trigonal Al2CsHf4N3 [P-3, trigonal]
functional: r²SCAN+rVV10
net magnetic moment: 0.0 μB/atom

monoclinic Nb5SbSe3 [Cm, monoclinic]
functional: r²SCAN+rVV10
bulk modulus: 120 GPa

Mg2ZrO4 [P4122]
functional: HSE
calculated least direct gap: 6.31 eV
calculated band gap with spin-orbit coupling: 6.30 eV

monoclinic Hf5N10Ti4 [P2/m, monoclinic]
functional: r²SCAN
formation energy: -1.9 eV/atom

Li2ZnMn3O8 [P213]
functional: r²SCAN
bulk modulus: 145 GPa

monoclinic Cu2S6SiZn3 [C2, monoclinic]
functional: HSE
formation energy: -0.8 eV/atom

orthorhombic PoS (polonium monosulfide) [Cccm, orthorhombic]
functional: r²SCAN+rVV10
formation energy: 0.0 eV/atom

triclinic Co2N7Rb4W2 [P-1, triclinic]
functional: r²SCAN
shear modulus: 16 GPa
Young's modulus: 42 GPa

Cu2GaAlTe4 [I-4]
functional: a fit to the RPA's screening (on r²SCAN's bands)
inverse range of the screening: 1.17 Å⁻¹

rhombohedral Be6H12Hg [R-3, rhombohedral], (21-31) face, against: Si
functional: band alignment (HSE06, as a correction to r²SCAN+rVV10)
barrier for electrons from silicon by HSE06 at the most stable face: 2.36 eV
barrier for holes from silicon by HSE06 at the most stable face: 0.98 eV
limiting barrier from silicon by HSE06: 0.98 eV

tetragonal FeN2Ti [I41/amd, tetragonal]
functional: r²SCAN
volume: 9 Å³/atom

AuBe5-type HfNi5
functional: r²SCAN
calculated band gap: 0.0 eV

monoclinic NiAl3 (nickel trialuminide) [C2/m, monoclinic], (001) face, spin-restricted
functional: r²SCAN
work function: 4.4 eV

hexagonal diiron phosphide
functional: r²SCAN
largest atomic moment: 2.46 μB
magnetisation: 1.11 T
size of the spin polarisation at Fermi level: 62 %
lead of parallel spins over the best other order: 35 meV per magnetic atom
observed: ordered moment 1.7 μB (single crystal, for Fe, 77 K, polarized neutron diffraction at liquid-nitrogen temperature), saturation moment per atom 0.98 μB (single crystal, 4.2 K, magnetization along the principal axes)

NaCa6LaCd7As6Se6 [Pm]
functional: r²SCAN+rVV10
formation energy: -1.3 eV/atom

Co2Ni2Pt5 [P4/mmm]
functional: r²SCAN
calculated band gap: 0.0 eV

SrBeSi2S6 [I4/mcm]
functional: HSE
calculated band gap: 4.1 eV

LiMgPt2 [Fm-3m], element: Mg
functional: r²SCAN, with a core hole
mean Mg 2p3/2 binding energy with a core hole: 47.91 eV
range of the Mg 2p3/2 binding energies over the sites: 0.00 eV

hexagonal GaIn3N4 [P63mc, hexagonal]
functional: r²SCAN+rVV10
density: 6.82 g/cm³
energy above competing phases: 21 meV/atom
cohesive energy: 4.04 eV/atom

orthorhombic CaHf2O6Sr [Pmn21, orthorhombic]
functional: r²SCAN+rVV10
formation energy: -3.7 eV/atom

V48Ga15BC16 [Fmm2]
functional: r²SCAN
volume: 12 Å³/atom

hexagonal Cd5In9Ni21Sb7 [P-6, hexagonal]
functional: r²SCAN
remark: the magnetic order is undecided
net magnetic moment: 0.1 μB/atom

hexagonal Hf5Pd3 [P63/mcm, hexagonal], (11-22) face
functional: r²SCAN
work function: 3.9 eV

Ag2Pd2O7 [Fd-3m]
functional: GGA-PBEsol
formation energy: -0.3 eV/atom